SrCrF4 (I4/mcm, tetragonal) by r2SCAN -> theoretical widest gap near the Fermi level 2.663 eV, theoretical gap between filled and empty levels 2.663 eV
ilmenite-type ZnSnO3, cadmium replacing tin, 12.5% Cd doping by r2SCANh -> theoretical widest gap near the Fermi level 1.892 eV, theoretical gap between filled and empty levels 1.077 eV, net spin moment of the cell 2 μB, largest spin moment on one atom 0.260 μB [measured: undoped ZnSnO3 (R-3): optical gap 3.7 eV (at an unstated temperature, by optical absorption)]
InGa3Al2As6 (P1, triclinic) by PBEsol -> theoretical widest gap near the Fermi level 0.362 eV, theoretical gap between filled and empty levels 0.362 eV
Hg3Zn3S4Se2 (Pmm2, orthorhombic), antimony replacing sulfur (site 1 of 4), 1/8 substitution by HISS (remark: doubtful: this method may have relaxed the cell to another structure than the given one) -> theoretical widest gap near the Fermi level 0.394 eV, theoretical gap between filled and empty levels 0.135 eV
Ca2AgZn2P3 (P63/mmc), Ge substituting for P (4-fold site), 1 in 18 by HSE06 -> theoretical widest gap near the Fermi level 0.272 eV, theoretical gap between filled and empty levels 0.000 eV
SnAs, freestanding sheet by HSE06 -> theoretical widest gap near the Fermi level 1.843 eV, theoretical gap between filled and empty levels 1.843 eV
SnSiO3 (R-3, rhombohedral), neutral tin interstitial, 30-atom supercell by r2SCAN -> theoretical widest gap near the Fermi level 0.925 eV, theoretical gap between filled and empty levels 0.625 eV
YAgZrS4 (Imma, orthorhombic), neutral sulfur vacancy (next to 1 Ag, 1 Y and 2 Zr), 28-atom supercell by DD-r2SCANH -> theoretical widest gap near the Fermi level 1.727 eV, theoretical gap between filled and empty levels 1.727 eV
ScAlO3 perovskite by optB88-vdW -> theoretical widest gap near the Fermi level 4.681 eV, theoretical gap between filled and empty levels 4.681 eV
BaSrTl2I6 (R3), neutral Sr-on-Tl antisite (site 2 of 2), 30-atom cell by r2SCAN+D3(BJ)-ATM -> theoretical widest gap near the Fermi level 3.197 eV, theoretical gap between filled and empty levels 0.701 eV
SO3 (P2_1/c, monoclinic) by HSE06 -> theoretical widest gap near the Fermi level 7.488 eV, theoretical gap between filled and empty levels 7.488 eV
perovskite LaInO3, yttrium replacing lanthanum, 1/8 substitution by r2SCAN -> theoretical widest gap near the Fermi level 3.460 eV, theoretical gap between filled and empty levels 3.460 eV
tetragonal perovskite KMnF3 (I4/mcm, tetragonal), gallium replacing manganese, 1/8 substitution by HSEsol (remark: doubtful) -> theoretical widest gap near the Fermi level 1.931 eV
KTaO3 (R-3) by LDA -> theoretical widest gap near the Fermi level 4.486 eV, theoretical gap between filled and empty levels 4.486 eV [measured: KTaO3 (perovskite, Pm-3m): band gap 3.5 eV (approximate)]
Sr2MoO5 (C2/m), Pb substituting for Sr (6-fold site), 1 in 8 by DSH -> theoretical widest gap near the Fermi level 5.731 eV, theoretical gap between filled and empty levels 5.731 eV
Hf2TiGeO8 (P2/m, monoclinic), lanthanum replacing hafnium, 1/4 substitution by HSE06 -> theoretical widest gap near the Fermi level 3.344 eV, theoretical gap between filled and empty levels 3.344 eV, net spin moment of the cell 1 μB, largest spin moment on one atom 0.760 μB
BiSb3S6 (P2_1/m, monoclinic), arsenic replacing antimony (site 1 of 3), 5.56% As doping by HSEsol -> theoretical widest gap near the Fermi level 1.399 eV, theoretical gap between filled and empty levels 1.399 eV
chalcopyrite MgGeP2 by evGW@r2SCAN -> theoretical widest gap near the Fermi level 1.912 eV, theoretical gap between filled and empty levels 1.912 eV [measured: MgGeP2 (sphalerite, F-43m): band gap 2.0 eV]
congolite (Fe3B7O13Cl), neutral boron vacancy (site 2 of 3), 48-atom supercell by PBEsol -> theoretical widest gap near the Fermi level 0.424 eV, theoretical gap between filled and empty levels 0.000 eV
tetragonal perovskite SrHfO3, rhodium replacing hafnium, 1/6 substitution by DD-r2SCANH (remark: doubtful: the run may have ended in a false, metastable or unconverged electronic or spin state) -> theoretical widest gap near the Fermi level 1.590 eV, theoretical gap between filled and empty levels 0.000 eV, largest spin moment on one atom 0.663 μB [measured: undoped SrHfO3 (cubic perovskite, Pm-3m): band gap 6.1 eV]
kesterite Cu2ZnGeS4 (I-4), Sc substituting for Cu (site 1 of 2), 1 in 8 by HSE06 (remark: doubtful: the moment doesn't fit the electron count, so bands are partly filled on this k-mesh) -> theoretical widest gap near the Fermi level 1.389 eV, theoretical gap between filled and empty levels 0.000 eV, net spin moment of the cell 1.25 μB, largest spin moment on one atom 0.380 μB [measured: undoped Cu2ZnGeS4 (I-4): band gap 2.25 eV (single crystal, spectroscopic ellipsometry at room temperature)]
Bi2Sb2S3Se3, tin replacing antimony (6-fold site) in a sheet, 1/12 substitution by HSE12s (remark: doubtful) -> theoretical widest gap near the Fermi level 0.575 eV, theoretical gap between filled and empty levels 0.575 eV
chalcopyrite CuAlSe2 (I-42d, tetragonal) by HSE06 -> theoretical widest gap near the Fermi level 2.353 eV, theoretical gap between filled and empty levels 2.353 eV [measured: band gap 2.61 eV (diffuse reflectance)]
Y4S3O4 (Amm2, orthorhombic), neutral yttrium vacancy (site 2 of 3), 33-atom supercell by DD-r2SCANH -> theoretical widest gap near the Fermi level 1.490 eV, theoretical gap between filled and empty levels 1.013 eV, net spin moment of the cell 1 μB, largest spin moment on one atom 0.180 μB